| formula | symmetry | case | experiment | functional | mean atomic volume [Å^3/atom] |
|---|---|---|---|---|---|
| Sn1 Zr3 | Fm-3m, No. 225 | uniaxial strain ε = +4.5% along [111] | unstrained Sn1 Zr3 (Pm-3n): volume = 22.31 Å³/atom (diffraction) | DFT (PBE) | 23 |
| As1 Nb4 P3 | Pmm2, No. 25 | biaxially strained by -1% in the (001) plane | - | r2SCAN meta-GGA | 16 |